Relaxed structures from a DFT study of CdTe (F-43m) with I on 3.12% of the Te sites (4.5×10²⁰ cm⁻³); periodic array of neutral dopants, at the undoped r2SCAN+rVV10 lattice

They can include metastable forms, forms that only their symmetry keeps from distorting, and reference structures, such as a clean host or a free molecule. Many lattices were held, and may come from another functional.

A doped cell (32 Cd, 1 I and 31 Te atoms), relaxed in r2SCAN on the undoped crystal's lattice:
64
Lattice="13.0339 0 0 0 13.0339 0 0 0 13.0339" pbc="T T T"
Cd 6.522 0 0.007
Cd 3.264 3.264 0.025
Cd 9.776 3.262 0
Cd 0 6.522 0.006
Cd 6.52 6.52 0.002
Cd 3.261 9.774 0.003
Cd 9.772 9.773 0.002
Cd 13.03 13.032 0.026
Te 1.63 1.63 1.627
Te 8.153 1.63 1.624
Te 4.893 4.893 1.634
Te 11.402 4.892 1.624
Te 8.146 8.147 1.629
Te 1.63 8.151 1.626
Te 4.892 11.403 1.625
Te 11.401 11.402 1.634
Cd 6.53 3.258 3.246
Cd 13.032 3.261 3.232
Cd 3.259 6.527 3.248
Cd 3.26 13.032 3.232
Cd 9.772 0 3.255
Cd 9.773 6.52 3.256
Cd 0 9.773 3.253
Cd 6.52 9.773 3.257
Te 4.903 1.605 4.872
Te 11.399 1.655 4.879
Te 1.603 4.905 4.872
Te 8.14 4.893 4.883
Te 4.893 8.14 4.883
Te 11.401 8.155 4.883
Te 1.656 11.396 4.878
Te 8.151 11.403 4.884
Cd 3.406 3.407 6.371
Cd 12.911 12.912 6.393
Cd 6.543 0 6.515
Cd 9.751 3.264 6.51
Cd 6.529 6.529 6.518
Cd 13.03 6.547 6.513
Cd 3.263 9.75 6.51
Cd 9.775 9.777 6.515
I 1.646 1.639 8.138
Te 8.149 1.63 8.145
Te 11.398 4.898 8.118
Te 1.63 8.148 8.146
Te 8.153 8.151 8.146
Te 4.899 11.394 8.117
Te 4.903 4.905 8.174
Te 11.4 11.399 8.175
Cd 6.544 3.26 9.777
Cd 3.262 6.547 9.779
Cd 9.772 6.52 9.775
Cd 13.031 9.748 9.78
Cd 6.524 9.771 9.774
Cd 9.751 13.031 9.78
Cd 12.915 3.388 9.897
Cd 3.392 12.902 9.907
Te 11.4 1.605 11.409
Te 4.899 1.657 11.415
Te 1.658 4.9 11.414
Te 8.152 4.892 11.407
Te 11.401 8.14 11.409
Te 4.893 8.155 11.408
Te 1.602 11.397 11.414
Te 8.141 11.402 11.408
